First-principles data

We ran MS-PBEl on monoclinic ordered Ba₀.₅Ca₀.₅N₂ in C2 (-3% biaxial strain in the (001) plane) and found that its N(E) within ~0.2 eV of EF is 0.472 states/eV per atom.
We ran HSE06 on tetragonal ordered Mg₀.₅Zn₀.₅O in P-4m2 and found that its calculated band gap is 3.7 eV. Experiment gives Mg0.5Zn0.5O (alloy) a band gap of 4.5 eV (film, metastable solid solution).
When theta-TaN in P-6m2 is calculated with LDA, the N(E) within ~0.4 eV of EF is 0.069 states/eV per atom.
When tetragonal HfRu₂B₂ in I4/mmm (at 12 GPa) is calculated with LDA, the N(E) within ~0.2 eV of EF is 0.564 states/eV per atom.
When monoclinic Y₂SnSe₄ in C2/m is calculated with PBEsol, the transverse wave speed cT in a polycrystalline solid is 2.029 km/s and the ΘD (elastic) is 220.2 K.
When monoclinic WMo₂STe₃Se₂ in Cm is calculated with rev-vdW-DF2, the volume is 24 Å^3/atom.
When tetragonal Y₃Ga in P4/mmm is calculated with HSE06, the calculated band gap is 0.0 eV.
When ZrTiNi2Ge4 in P4mm is calculated with LDA (VWN), the N(E) within ~0.2 eV of EF is 0.704 states/eV per atom.
When orthorhombic Cu₂O in Cmcm is calculated with HSE06, the calculated lowest direct bandgap is 2.400 eV. Measurements on Cu2O (cuprite, Pn-3m) find a band gap of 2.17 eV.
When tetragonal Li₂ZnSiS₄ in I-4 is calculated with r2SCAN, the a is 5.553 Å, the cell parameter along the c axis is 10.04 Å, the ρ_calc is 2.526 g/cm³ and the average distance from each atom to its closest neighbor is 2.235 Å.
When SnSi2 in I41/amd (-1.5% biaxial strain in the (001) plane) is calculated with MN15-L, the calculated band gap is 0.4 eV.
We ran r2SCAN on tetragonal CdSiN₂ in I-42d (-2.4% biaxial strain in the (001) plane) and found that its volume is 12 Å^3/atom.
We ran LAK on orthorhombic FePt in Fddd and found that its net spin moment is 1.8 Bohr magnetons per atom. Measurements on FePt (P4/mmm) find a saturation moment per atom of 1.7 μB (magnetization).
We ran PBEsol on Mo2GaC in C2/m (remark: doubtful: it relaxed to a cell whose proportions differ from the given one's by over 8%) and found that its formation energy from the elements is -0.1 eV/atom.
When D022 VPt₃ (+3% biaxial strain in the (100) plane) is calculated with BEEF-vdW, the calculated band gap is 0.0 eV.
When cubic Cs₂LiAlCl₆ in Fm-3m is calculated with r2SCAN (remark: doubtful), the harmonic average of the effective mass of holes over crystal directions is 1.499 mₑ.
We ran HSE06 on trigonal SnHgS₂ in P-3m1 and found that its calculated lowest direct bandgap is 1.025 eV.
We ran r²SCAN+rVV10 on cubic MgTi₂O₄ (+3% biaxial strain in the (110) plane) and found that its calculated band gap is 0.0 eV.
We ran PBEsol+D3(BJ) on monoclinic CaAgI₂Br in C2 and found that its harmonic average of the effective mass of holes over crystal directions is 1.127 mₑ.
When rhombohedral Ti₃C in R-3c (on the lattice of Ti3O) is calculated with HSE06, the calculated band gap is 0.0 eV.
We ran r²SCAN50 on orthorhombic RbAuS in Cmcm and found that its calculated band gap is 5.4 eV.
When orthorhombic NbW₂C₂N in Amm2 is calculated with LAK (remark: doubtful: it includes the strain energy of another functional's geometry), the formation energy from the elements is -0.4 eV/atom.
We ran sX-LDA on monoclinic LaNbS₄ in P2/c and found that its calculated lowest direct bandgap is 1.604 eV.
We ran r2SCAN on trigonal RbScS₂O₈ in P-3m1 and found that its a is 5.261 Å, its cell parameter along the c axis is 7.982 Å, its ρ_calc is 2.799 g/cm³ and its average distance from each atom to its closest neighbor is 1.657 Å.
When cubic Laves phase YbCo₂ (+1% biaxial strain in the (001) plane) is calculated with PBEsol, the N(E) within ~0.2 eV of EF is 1.848 states/eV per atom, the degree of spin polarisation around EF is -78.09 %, the maximum local spin moment is 1.370 Bohr magnetons, the elastic strain energy is 1.154 meV atom⁻¹ and the direction-averaged in-plane stress σip (positive for tension) is 1.352 GPa.
When rhombohedral KZn₂BO₃Cl₂ in R32 (+0.75% biaxial strain in the (0001) plane) is calculated with HSE06, the a is 4.994 Å, the cell parameter along the c axis is 26.60 Å, the ρ_calc is 2.598 g/cm³, the average distance from each atom to its closest neighbor is 1.910 Å, the min. K–1NN distance is 3.226 Å and the d_max from K to its first coordination shell is 3.226 Å. Experimentally, unstrained KZn2BO3Cl2 (R32) has a = 4.962, c = 26.386 Å (293 K, X-ray diffraction).
We ran PBEsol on rhombohedral ordered Cd₀.₂₅Zn₀.₇₅Se₀.₂₅Te₀.₇₅ in R3m and found that its formation energy from the elements is -0.4 eV/atom.
When monoclinic Mg₂CoZnCu₂ in C2/m is calculated with PBEsol, the bulk modulus B is 110 GPa.
We ran HSE06 on monoclinic MgV₂S₆ in C2/m (+1.5% biaxial strain in the (001) plane) and found that its calculated lowest direct bandgap is 1.550 eV.
We ran PBEsol on Ga2AlBSb4 in P3m1 and found that its N(E) within ~0.2 eV of EF is 0.056 states/eV per atom.
When tetragonal ordered Mg₀.₅Cd₀.₅PtIn in P-4m2 (+2% biaxial strain in the (001) plane) is calculated with PBEsol (remark: doubtful), the elastic strain energy is 6.206 meV atom⁻¹.
We ran PET-MAD-S 1.6 (machine-learned potential) on BaTa2F6 in P-31m (remark: doubtful: it relaxed to a cell whose proportions differ from the given one's by over 8%) and found that its volume is 15 Å^3/atom.